Calculated properties

[r2SCAN meta-GGA] Ba3Sb2P4 [C2/c]: enthalpy of formation = -0.79 eV/atom
[r2SCAN meta-GGA] rhombohedral Be2Mg3Se2Te3 [R3m, #160], cell parameters taken from Be2Cd3Se2Te3: nearest-neighbor distance averaged over all atoms = 2.548 Å, average distance from the Mg site to its 4 nearest neighbors = 2.690 Å
[GW (G0W0 from r2SCAN)] B-tantalum(V) oxide [C2/c, #15], +2.25% strain along the [100] axis, no transverse cell relaxation: calculated direct band gap = 4.683 eV [experimental value: unstrained Ta2O5 (Amm2): band gap = 4.0 eV (powder, diffuse reflectance)]
[r2SCAN+D3(BJ)] tetragonal PuOI [P4/nmm, #129]: enthalpy of formation = -2.83 eV/atom